DFT results

Calculations on CaMnGe2O6 (C2/c) with r2SCAN+U yield a cell volume per atom of 12.4 Å³ per atom.
Calculations on Cu2MgSnSe4 (I-42m) with r2SCAN yield a cell volume per atom of 24.0 Å³ per atom.
With r2SCAN, we obtain for La6Ir3Pt (R3) a cell volume per atom of 27.1 Å³ per atom.
Calculations on La2ZnGe3 (Imm2) with r2SCAN yield a cell volume per atom of 23.3 Å³ per atom.
With HSE06+D3, we obtain for PdAsS (Pbcn) a cell volume per atom of 18.8 Å³ per atom. As measured, PdAsS (P213) has a volume of 17.56 Å³/atom (diffraction).
With PBEsol, we obtain for CaNbN2 (R-3m) a cell volume per atom of 11.8 Å³ per atom.
With r2SCAN+rVV10, we obtain for Ga4SbAs3 (P-43m) a cell volume per atom of 24.0 Å³ per atom.
With r2SCAN+rVV10, we obtain for NaZr3Te6 (P-31m) a cell volume per atom of 31.7 Å³ per atom.
Calculations on ZrNi2Si2 (I4/mmm) with r2SCAN yield a cell volume per atom of 13.6 Å³ per atom. In the lab, ZrNi2Si2 (I4/mmm) shows a volume of 13.61 Å³/atom (diffraction).
Calculations on RhSn7O16 (R-3) with r2SCANh yield a cell volume per atom of 10.8 Å³ per atom.
With r2SCAN, we obtain for LaNi6Ge4 (P-6m2) a cell volume per atom of 14.0 Å³ per atom.
With r2SCAN, we obtain for Au2Ga (Cmc21) a cell volume per atom of 17.2 Å³ per atom. In the lab, it shows a volume of 16.81 Å³/atom (diffraction).
With r2SCAN+rVV10, we obtain for Co2NbGa (P4/mmm) a cell volume per atom of 13.1 Å³ per atom. In the lab, Co2NbGa (Fm-3m) shows a volume of 13.17 Å³/atom (diffraction).
Calculations on HfZnAl (Cmmm) with r2SCAN yield a cell volume per atom of 17.1 Å³ per atom.
With r2SCAN, we obtain for Li7Mg6 (R-3m) a cell volume per atom of 20.2 Å³ per atom.
Calculations on Ba2AuZn3 (Fmmm) with r2SCAN yield a cell volume per atom of 28.0 Å³ per atom.